Simulation summary

Calculations on Li2SnSe3 in Cc with r2SCAN+rVV10 yield a formation energy of -0.9 eV per atom.

Calculations on CrPSe$_3$ in C2/m with r2SCAN+rVV10 yield a formation energy of -0.4 eV per atom.

Calculations on BaAu2(SO4)2 in Ccce with r2SCAN+rVV10 yield a formation energy of -1.5 eV per atom.

Calculations on Nb2CN in P4/mmm with r²SCAN yield a formation energy of -0.9 eV per atom.

With PBE, we obtain for H$_6$NbRu in Fm$\bar{3}$m a formation energy of 0.5 eV per atom.

Calculations on LiS$_2$Ta in P2$_1$/m with r²SCAN yield a formation energy of -1.4 eV per atom.

With r2SCAN+rVV10, we obtain for AsCsK$_2$ in Fm$\bar{3}$m a formation energy of -0.5 eV per atom.

Calculations on B$_2$CsOs$_2$ in I4/mmm with r²SCAN yield a formation energy of 0.0 eV per atom.

With r²SCAN, we obtain for Ag$_2$AsK in I4/mmm a formation energy of -0.3 eV per atom.

Calculations on magnesium indium selenide in P$\bar{1}$ with r²SCAN yield a formation energy of -0.9 eV per atom.

With HSE06, we obtain for N$_2$SnSr in R$\bar{3}$m a formation energy of -0.2 eV per atom.

Calculations on La$_5$Mg in Cmmm with r²SCAN yield a formation energy of 0.0 eV per atom.

With r²SCAN, we obtain for Li$_2$S$_3$Zr in C2/c a formation energy of -1.7 eV per atom.

With r2SCAN+rVV10, we obtain for CaInNSr in Pmmn a formation energy of -0.8 eV per atom.

With r2SCAN+rVV10, we obtain for As$_2$Cs$_2$Sn in Ibam a formation energy of -0.6 eV per atom.

Calculations on Tl3BO3 in P63/m with r2SCAN+rVV10 yield a formation energy of -1.5 eV per atom.

Calculations on Li2TiO3 in Pmmn with r²SCAN yield a formation energy of -2.9 eV per atom. When Li2TiO3 (A) is measured, the formation enthalpy is -1670.7 kJ/mol, or -2.8859 eV/atom (298 K).

Calculations on HfIrSi in I4$_1$md with PBE yield a formation energy of -0.7 eV per atom.

Calculations on Na5Bi2H in Amm2 with r²SCAN yield a formation energy of -0.4 eV per atom.

Calculations on I$_2$LaLi in P$\bar{6}$m2 with r²SCAN yield a formation energy of -1.3 eV per atom.

Calculations on Bi$_2$I$_9$Tl$_3$ in P$\bar{3}$m1 with r2SCAN+rVV10 yield a formation energy of -0.5 eV per atom.

With r2SCAN+D4, we obtain for tungstyl chloride in Cc a formation energy of -1.8 eV per atom. As measured, WO2Cl2 (phase not stated) has a formation enthalpy of -791 kJ/mol (single crystal).

With r²SCAN, we obtain for CuLaSi in P6$_3$/mmc a formation energy of -0.7 eV per atom.

Calculations on magnesium tetraboride in C2/m with r²SCAN yield a formation energy of -0.2 eV per atom. As measured, MgB4 (Pnma) has a formation enthalpy of -73.67 kJ/mol (calorimetry).